{"compound": "Sc4AsTe4", "space_group": "I4/m", "method": "r2SCAN", "density of states within about 0.2 eV of the Fermi energy [states/eV per atom]": 0.400}
{"compound": "C26H26Br2N2S3", "space_group": "P-1", "method": "r2SCAN+D3(BJ)", "remark": "doubtful", "hole effective mass m_h* harmonically averaged over directions [m0]": 8.062}
{"compound": "MgMnPbF6", "space_group": "P312", "method": "PET-OMat-S (machine-learned potential)", "atomic volume [Å^3/atom]": 15.3}
{"compound": "CaLiGa3", "space_group": "I-4m2", "system": "-3% uniaxial strain along [100]", "method": "PET-OMAD-S (machine-learned potential)", "atomic volume [Å^3/atom]": 18.7}
{"compound": "VNi2Si", "space_group": "Pmc21", "method": "MACE-MPA-0 (machine-learned potential)", "remark": "doubtful: it relaxed to a cell whose proportions differ from the given one's by over 8%", "formation energy [eV/atom]": -0.30}
{"compound": "Cu2Ca3O5", "space_group": "Immm", "system": "(010) plane strained biaxially by -1%", "method": "r2SCAN", "lattice parameter a [Å]": 3.189, "lattice parameter b [Å]": 3.832, "unit-cell edge length c [Å]": 19.66, "ρ_calc [g/cm^3]": 4.526, "nearest-neighbor distance averaged over all atoms [Å]": 2.049, "shortest center-to-vertex distance in the O coordination polyhedron [Å]": 1.915}
{"compound": "ZrBaP2", "space_group": "R-3m", "method": "HSE06", "density of states within about 0.2 eV of the Fermi energy [states/eV per atom]": 0.090}
{"compound": "BiSc3N", "space_group": "Pm-3m", "method": "rev-vdW-DF2", "remark": "without LO-TO splitting", "highest Γ-point phonon frequency [cm^-1]": 443}
{"compound": "MgSc2SiS6", "space_group": "R-3", "method": "GW (G0W0@r2SCAN)", "computed direct band gap [eV]": 2.842}
{"compound": "GaRh6Ta", "space_group": "P4/mmm", "method": "HSE06", "density of states within about 0.2 eV of the Fermi energy [states/eV per atom]": 0.351}
{"compound": "Lu5SbBi4", "space_group": "I4/m", "method": "PBEsol", "formation energy [eV/atom]": -0.81}
{"compound": "GaNi6Mn", "space_group": "P4/mmm", "method": "PBEsol", "formation energy [eV/atom]": -0.21}
{"compound": "Re4YBaP4", "space_group": "P4/mmm", "system": "at a pressure of 3 GPa", "method": "HSE06", "computed VBM–CBM gap [eV]": 0.00}
{"compound": "Pt10CdIn", "space_group": "Cmmm", "method": "r2SCAN", "density of states within about 0.4 eV of the Fermi energy [states/eV per atom]": 0.811}
{"compound": "Zn4NaAs3", "space_group": "R-3m", "system": "uniaxial [11-20] strain of +0.8%", "method": "r2SCAN", "atomic volume [Å^3/atom]": 20.3, "measured": "unstrained Zn4NaAs3 (R-3m): volume = 20.61 Å³/atom (200 K, diffraction)"}
{"compound": "AlPt6Hf", "space_group": "Amm2", "method": "HSE06", "computed VBM–CBM gap [eV]": 0.00}